TiSn2O4 (P42/mbc); Boltzmann equation in r²SCAN; coherence fraction κ_C/(κ_P + κ_C) at 300 K from r2SCAN BTE calculations: 17.05 %; lattice thermal conductivity anisotropy ratio κ_max/κ_min at 300 K (BTE, r2SCAN): 2.67; lattice thermal conductivity along the least conductive direction at 300 K (BTE, r2SCAN): 2.13 W/mK; mean relative phonon linewidth at 300 K (BTE, r2SCAN): 5.79 %; BTE-calculated mean phonon thermal conductivity κ_ph at 300 K using the r²SCAN functional: 3.32 W/mK; direction-averaged κ_L (r2SCAN, 300 K, 20 nm grains): 1.98 W/mK
GeTe2O6 (P2_1/c, monoclinic), temperature: 300; DFT-PBEsol; κ_lat,c (300 K, BTE, PBEsol): 4.92 W/mK
Mg2TaN3 (Cmc21), temperature: 300, mass of: Mg, mass: 65.4; Boltzmann equation in the hybrid HSE06, with Mg's mass set to 65.4; wave-like tunneling fraction of κ_L at 300 K from the HSE06 Boltzmann transport equation with one element's atomic mass altered: 0.65 %; proportion of heat-carrying phonon scattering due to 4-phonon interactions at 300 K (Peierls-Boltzmann equation, HSE06 hybrid functional, one element assigned a different mass): 3.3 %; MFP above which phonons carry half of the heat at 300 K (HSE06 Boltzmann transport, mass of one element altered): 125.4 nm; κ_lat(300 K) along the a axis from the BTE with HSE06 force constants and mass substitution on one element: 29.66 W/mK; BTE-calculated LTC along the b axis at 300 K using the HSE06 hybrid functional with one element assigned a different mass: 30.49 W/mK; c-axis κ_L at 300 K (HSE06, phonon BTE, one element's mass modified): 35.89 W/mK
AgLaO2 (R-3m, rhombohedral); r²SCANh; computed bandgap: 4.0 eV
4H-SnS2; HSE06+D3; computed direct gap E_g^dir: 2.37 eV; computed E_g (with SOC): 2.00 eV; calculated density: 4.64 g/cc; energy relative to competing phases: -81 meV per atom; vs lab value: band gap = 2.22 eV (4-layer polytype, optical absorption); SnS2 (CdI2 type, P-3m1): smallest direct gap = 2.88 eV (single crystal, forbidden direct transitions, optical absorption); SnS2 (hexagonal, P-3m1): density = 4.5 g/cm³
AlZn2CuS4 (I-42m, tetragonal); r²SCAN+rVV10; bulk modulus B_0: 86 GPa
β-MoAg2O4; hybrid DFT (HSE06); computed bandgap: 3.6 eV; vs lab value: optical gap = 3.38 eV (the highest of five samples, the lowest being 3.30 eV, at an unstated temperature, by diffuse reflectance, on a powder)
dolomite-type BaTiB2O6(10-14) slab (R-3, rhombohedral); DFT (r2SCAN); ionization potential (IP): 6.2 eV